DFT results

crystal & space group & case & measured & theory & V/N [Å³ per atom] \\
\hline
SbBP$_{2}$ & P$\bar{4}$m2, #115 & - & - & DFT (LDA) & 17.3 \\
Mo2S3Te & P3m1 & - & - & PBE+D3(BJ) & 18.7 \\
Ga$_{2}$AlAs$_{2}$Sb & Imm2, #44 & -1.5% uniaxial strain along [100] & - & PET-OMAD-S (machine-learned potential) & 24.5 \\
GeSi$_{5}$N$_{8}$ & Pm, #6 & +1.2% biaxial strain in the (010) plane & - & DFT-PBEsol & 11.1 \\
PbCdH4 & P4/mmm & at 8 GPa & - & DFT (LDA) & 10.5 \\
indium(I) iodide (InI) & Pm$\bar{3}$m, #221 & - & InI (Cmcm): volume 37.20 Å³/atom (diffraction) & DFT (r2SCAN) & 37.5 \\
ZrTa$_{3}$Si$_{4}$ & Pm, #6 & - & - & DFT-PBEsol & 15.5 \\
PbCdSSe & R3m, #160 & -1% uniaxial strain along [0001] & - & revTPSS & 24.4 \\
YScGaN$_{3}$ & Cm, #8 & -2% biaxial strain in the (001) plane & - & PET-OMAD-S (machine-learned potential) & 11.5 \\
Ti2CdPb & Pmmm & -0.75% biaxial strain in the (001) plane & - & DFT-PBE & 19.7 \\
Pb$_{2}$HfTiO$_{6}$ & P4mm, #99 & - & - & SevenNet-l3i5+D3(BJ) (machine-learned potential) & 13.5 \\
BaCdS$_{2}$ & R$\bar{3}$m, #166 & at 6 GPa & BaCdS2 (Pnma) at ambient pressure: volume 26.38 Å³/atom (diffraction) & DFT-PBE & 24.1 \\
InGa$_{4}$AlN$_{6}$ & P3m1, #156 & - & - & PET-MAD-S 1.6 (machine-learned potential) & 11.9 \\
silver chromium disulfide (AgCrS$_{2}$) & C2/m, #12 & -1.2% biaxial strain in the (001) plane & unstrained AgCrS2 (R3m): volume 17.93 Å³/atom (4 K, diffraction) & DFT-PBEsol & 17.8 \\
Ga$_{2}$Al$_{2}$SbAs$_{3}$ & P$\bar{4}$m2, #115 & - & - & PET-OMAD-S (machine-learned potential) & 24.3 \\
antiperovskite Na$_{3}$OCl & - & +1% biaxial strain in the (001) plane & unstrained Na3OCl (Pm-3m): volume 18.18 Å³/atom (diffraction) & DFT (r2SCAN) & 18.1 \\
Ga$_2$AlInO$_6$ & Cm & ε_[100] = +3.6%, uniaxial & - & SevenNet-l3i5 (machine-learned potential) & 11.2 \\
Hf$_{2}$Ti$_{2}$AlN$_{3}$ & P$\bar{3}$m1, #164 & -0.75% biaxial strain in the (0001) plane & - & PET-MAD-S 1.6 (machine-learned potential) & 12.4 \\
SiCl3 & C2/m & - & - & r2SCAN+D3(BJ) & 28.3 \\
CrB-type tungsten monoboride & - & -1.5% uniaxial strain along [001] & unstrained WB (I41/amd): volume 10.27 Å³/atom (diffraction) & DFT-PBE & 10.5 \\
wurtzite gallium arsenide & P6$_{3}$mc, #186 & +3.6% uniaxial strain along [0001] & unstrained GaAs (F-43m): volume 22.59 Å³/atom (diffraction) & AM05 & 23.8 \\
Ti2GaAl & Cmmm & +0.75% uniaxial strain along [010] & - & PET-OMat-S (machine-learned potential) & 16.0 \\
ScCu$_{2}$InO$_{4}$ & P$\bar{3}$m1, #164 & +1% biaxial strain in the (0001) plane & - & MACE-MPA-0 (machine-learned potential) & 13.9 \\
RuCo$_{2}$Cu & Cm, #8 & -3% biaxial strain in the (100) plane & - & SevenNet-0 (machine-learned potential) & 11.6 \\
ordered Ba$_{0.5}$Sr$_{0.5}$HfO$_3$ & Imm2, No. 44 & at p = 5 GPa & - & PET-OMAD-S (machine-learned potential) & 13.5 \\
MgGeO2 & Cmc21 & - & - & DFT-PBE & 12.4 \\
CaMg$_{2}$As$_{2}$ & P$\bar{3}$m1, #164 & - & volume 23.26 Å³/atom (diffraction) & DFT-PBEsol & 22.9 \\
V$_{2}$STe$_{2}$ & P3m1, #156 & -2.4% biaxial strain in the (0001) plane & - & DFT-PBE & 21.4 \\
Cu$_{3}$V$_{2}$Sb$_{4}$ & P6$_{3}$/mmc, #194 & -2.25% uniaxial strain along [1-100] & - & SevenNet-0 (machine-learned potential) & 18.7 \\
BaSrSi4 & P2/m & -0.75% biaxial strain in the (010) plane & - & DFT-PBEsol & 23.5 \\
W$_{2}$SSe$_{3}$ & P3m1, #156 & -0.5% uniaxial strain along [1-100] & - & SevenNet-l3i5+D3(BJ) (machine-learned potential) & 19.2 \\
Ti$_{2}$N$_{2}$O & Cc, #9 & -3.6% biaxial strain in the (001) plane & - & PET-OMat-S (machine-learned potential) & 10.2 \\